Calculations on Mg2CdZnS4 in Amm2, no. 38 with HLE16 yield a hole effective mass (harmonic mean over directions) of 0.909 m_e.
With rVV10, we obtain for HfSn2S5Se in P3m1, no. 156 an electron band mass of 0.52 m_e.
Calculations on Ba2TeO in P4/mmm with PET-MAD-S 1.6 (machine-learned potential) yield a cell volume per atom of 34.7 A^3/atom. When Ba2TeO (P4/nmm) is measured, the volume is 31.49 Å³/atom (200 K, diffraction).
With DFT (LDA), we obtain for BaMn2SbAs in I4mm, no. 107 (remark: not the ground state) a magnetization M of 0.77 μ_B/atom.
Calculations on NbTi5C6 in P-3m1 (+1.5% uniaxial strain along [0001]) with DFT-PBEsol yield a minimum optical phonon frequency ω_min at the Γ point (imaginary modes negative) of 108.6 cm^-1.
With DFT-HSE06, we obtain for Au3Zn in P63/mmc, no. 194 a cell volume per atom of 16.8 A^3/atom. As measured, Au3Zn (Cmce) has a volume of 16.26 Å³/atom (diffraction).
With HSE06+D3(BJ), we obtain for SnZr2S3Se3 in P3m1, no. 156 a formation energy per atom of -1.31 eV atom⁻¹.
With r2SCAN+SOC, we obtain for Si3Ge3N8 in Cc, no. 9 a cell volume per atom of 11.4 A^3/atom.
Calculations on Fe3Al2Pb in P-6m2, no. 187 with MACE-MPA-0 (machine-learned potential) yield a bulk modulus of 95 GPa.
With r2SCAN+D3(BJ), we obtain for TiRhGa in P63/mmc a formation energy per atom of -0.81 eV atom⁻¹.
Calculations on Y2Sc2AlN5 in R3m, no. 160 (-1% uniaxial strain along [1-100]) with rev-vdW-DF2 (remark: doubtful: the gap is so narrow that the bands may be crossed or inverted) yield a calculated direct band gap of 0.947 eV.
With DFT-PBEsol, we obtain for Ag6AsPS8 in Pm (-2.4% uniaxial strain along [100]) a calculated Eg of 0.65 eV.
Calculations on AlGaS3 in Cc with PET-OMat-S+D3(BJ) (machine-learned potential) yield a speed of sound (shear waves, polycrystal) of 3.030 km/s and an elastic Debye temperature θD of 360.8 K.
Calculations on LaRh2Si2N in I4/mmm, no. 139 (+4.5% biaxial strain in the (100) plane) with OFR2 yield a cell volume per atom of 16.3 A^3/atom.
With DFT-r2SCAN, we obtain for NiB4 in R-3m, no. 166 a minimum optical phonon frequency ω_min at the Γ point (imaginary modes negative) of 285.7 cm^-1.
Calculations on HgZn7S6Te2 in P3m1 with DFT-PBEsol yield a formation energy per atom of -0.58 eV atom⁻¹.
Calculations on CoMn3Ni4 in P4/mmm, no. 123 (+1.6% uniaxial strain along [110]) with DFT-PBEsol (remark: not the ground state) yield a cell parameter a of 2.435 angstrom, a c lattice constant of 14.23 angstrom, a mass density of 9.025 g/cc, a mean distance to the closest neighbouring atom of 2.435 angstrom, a shortest Mn nearest-neighbour distance of 2.435 angstrom and a first-shell Mn bond distance (max.) of 2.494 angstrom.
Calculations on Y2Ag in I4/mcm, no. 140 with DFT-HSE06 yield a bulk modulus of 52 GPa.
With MACE-MPA-0 (machine-learned potential), we obtain for Sn4Se5 in I4/m, no. 87 a formation energy per atom of -0.39 eV atom⁻¹.
Calculations on Fe2Zn3 in P-3m1, no. 164 with PBEsol+SOC yield a calculated Eg of 0.00 eV.
Calculations on CaAu4Sb in F-43m, no. 216 with DFT-PBEsol yield a mass density of 12.96 g/cc, a mean distance to the closest neighbouring atom of 2.937 angstrom, a cell parameter a of 7.866 angstrom and a ⟨d⟩ from the Ca site to its 16 NNs of 3.297 angstrom.
With r2SCAN0, we obtain for InAl3P2Sb2 in Amm2, no. 38 a cell volume per atom of 25.5 A^3/atom.
With HISS, we obtain for Cu3Sn in P63/mmc (remark: doubtful) a density of states N(E) averaged over approximately EF ± 0.2 eV of 0.179 states/eV per atom.
With SevenNet-0 (machine-learned potential), we obtain for V6RuPd in Pm-3, no. 200 a longitudinal wave velocity of the polycrystalline aggregate of 5.547 km/s, a speed of sound (shear waves, polycrystal) of 1.899 km/s and an elastic Debye temperature θD of 268.3 K.
Calculations on ZrHf2B6 in P6/mmm, no. 191 with r2SCAN-L yield a formation energy per atom of -1.00 eV atom⁻¹.
With DFT-r2SCAN, we obtain for Cd3Hg3Se2TeS3 in Cm, no. 8 a mass density of 6.446 g/cc, a mean distance to the closest neighbouring atom of 2.593 angstrom, a cell parameter a of 15.92 angstrom, a unit-cell parameter b of 4.324 angstrom, a c lattice constant of 10.26 angstrom and a conventional unit-cell parameter β of 105.6 °.
Calculations on Mg2Cu3S4Te in R3m (+3% uniaxial strain along [0001], other dimensions held) with PET-OMat-S (machine-learned potential) (remark: without LO-TO splitting) yield an ω_max(Γ) of 385 cm^-1.
Calculations on HfTiWC2 in R3m, no. 160 with N12 yield a density of states N(E) averaged over approximately EF ± 0.2 eV of 0.342 states/eV per atom.
Calculations on CaInVF6 in P312, no. 149 with PBEsol+DMFT yield a calculated Eg of 1.87 eV.
Calculations on TaGe2 in I4/mcm, no. 140 with AM05 yield a formation energy per atom of -0.06 eV atom⁻¹.
With DFT-HSE06, we obtain for SrAg2GaSi in I4mm, no. 107 a density of states N(E) averaged over approximately EF ± 0.2 eV of 0.318 states/eV per atom.
With DFT-HSE06, we obtain for full-Heusler MnRh2Sb in Fm-3m (remark: without LO-TO splitting) an ω_max(Γ) of 212 cm^-1.